First-principles data

lead orthogermanate in I4/mmm; LDA; atomic volume 13.0 Å^3/atom
C10F8 in P2_1/c, +1.6% uniaxial strain along [010]; r²SCAN+D3(BJ); atomic volume 12.0 Å^3/atom [measured: unstrained C10F8 (P21/c): volume 11.76 Å³/atom (100 K, diffraction)]
3R-molybdenum(IV) sulfide in R3m; rev-vdW-DF2; atomic volume 17.8 Å^3/atom [measured: volume 17.68 Å³/atom (diffraction)]
Ga5N2P2As in Imm2; MACE-MPA-0 (machine-learned potential); atomic volume 17.3 Å^3/atom
Hf2Ni3CuAl2 in P3m1, at 6 GPa; SevenNet-0 (machine-learned potential); atomic volume 14.2 Å^3/atom
In2Ga2BN5 in R3m; GFN1-xTB (tight binding); atomic volume 13.1 Å^3/atom
TaNbTe4 in R3m; LDA; atomic volume 24.9 Å^3/atom
Zr3Cu in Pm-3m; optB88-vdW; atomic volume 19.9 Å^3/atom